First-principles data

Task: estimate the r2SCAN result for AlFe2V [R3m, #160].
Answer: ΔEf -0.23 eV per atom

Q: What does r2SCAN give for O2Si [C2/m, #12]?
A: The ΔEf is -3.00 eV per atom.
Experimentally, O2Si (cristobalite) has a formation enthalpy of -909.5 kJ/mol (298 K).

Q: What does rev-vdW-DF2 give for RbTe2Zr3 [P4/nmm, #129]?
A: The ΔEf is -0.68 eV per atom.

Task: estimate the r²SCAN+rVV10 result for I12LiNaRb2Sr4 [C2/m, #12].
Answer: ΔEf -1.77 eV per atom

Q: What does r2SCAN give for PdPtCu [P3m1]?
A: The ΔEf is -0.10 eV per atom.

Q: What does optB86b-vdW give for ZrSe2S [P21/m]?
A: The ΔEf is -1.20 eV per atom.

Task: estimate the r2SCAN result for Fe2O9Te3 [Pnma, #62].
Answer: ΔEf -1.27 eV per atom

Q: What does r²SCAN+rVV10 give for GeIn2Li4MgSe4Te4 [P-42m, #111]?
A: The ΔEf is -0.86 eV per atom.

Task: estimate the r2SCAN result for CdHg2S4Zn [P-4m2, #115].
Answer: ΔEf -0.54 eV per atom

Task: estimate the HSE06+D3 result for Cd(OH)Cl [P-3m1].
Answer: ΔEf -1.14 eV per atom
Experimentally, Cd(OH)Cl (P63mc) has a formation enthalpy of -498 kJ/mol (powder, 298 K, observed value from the National Bureau of Standards thermochemical tables).

Task: estimate the r2SCAN result for Au2Pt2Ru [R-3m, #166].
Answer: ΔEf 0.06 eV per atom

Task: estimate the r2SCAN result for CsN4Ni20 [P4/mmm, #123].
Answer: ΔEf 0.05 eV per atom

Task: estimate the LDA result for C18Nb13Yb6 [R-3, #148].
Answer: ΔEf -0.55 eV per atom

Q: What does r²SCAN+rVV10 give for CaNa6O16S4 [P2_1/c, #14]?
A: The ΔEf is -2.10 eV per atom.

Q: What does LDA give for K4Nb9O16 [Fmm2]?
A: The ΔEf is -2.62 eV per atom.

Q: What does r2SCAN give for NiPbPt2Sb2 [P6_3/mmc, #194]?
A: The ΔEf is -0.33 eV per atom.

Task: estimate the r²SCANh result for B15Cu16InS16Se16 [P1, #1].
Answer: ΔEf -0.35 eV per atom

Q: What does r²SCAN+D4 give for W2Sb2O11 [R32]?
A: The ΔEf is -1.86 eV per atom.

Q: What does r²SCAN+rVV10 give for Si3O3(PO4)2 [P-1]?
A: The ΔEf is -2.73 eV per atom.

Task: estimate the r2SCAN result for Ti2TaRe2Ag2 [I4/mmm].
Answer: ΔEf -0.30 eV per atom

Task: estimate the r²SCAN+rVV10 result for Ga2InRu [P4_2/mnm, #136].
Answer: ΔEf -0.28 eV per atom

Task: estimate the r2SCAN result for Ba5KNb8O26Rb [Imm2, #44].
Answer: ΔEf -3.05 eV per atom

Q: What does r²SCANh give for Fe8O48SbY23 [P1, #1]?
A: The ΔEf is -3.30 eV per atom.

Q: What does r2SCAN give for Ga3O6Rh [P2_1/c, #14]?
A: The ΔEf is -1.78 eV per atom.

Q: What does r2SCAN give for CoOReTi3V [I4_1md, #109]?
A: The ΔEf is -1.03 eV per atom.

Task: estimate the r²SCAN+rVV10 result for Ge4Se3S [R-3m].
Answer: ΔEf -0.25 eV per atom

Q: What does r²SCAN+rVV10 give for CsI6RbSn2 [Pmc2_1, #26]?
A: The ΔEf is -1.03 eV per atom.

Task: estimate the r2SCAN result for InNi3PbS2 [R-3m, #166].
Answer: ΔEf -0.43 eV per atom

Task: estimate the r2SCAN result for delafossite AgInO2 [R-3m].
Answer: ΔEf -1.24 eV per atom

Q: What does r²SCAN+rVV10 give for GaIn3S2Se4 [I4_1/amd, #141]?
A: The ΔEf is -0.68 eV per atom.

Task: estimate the r²SCAN+rVV10 result for Ca7AgCu6O12Cl4 [Amm2].
Answer: ΔEf -2.00 eV per atom

Q: What does r2SCAN give for Mn5RhIr4Pd [P4/nmm]?
A: The ΔEf is -0.42 eV per atom.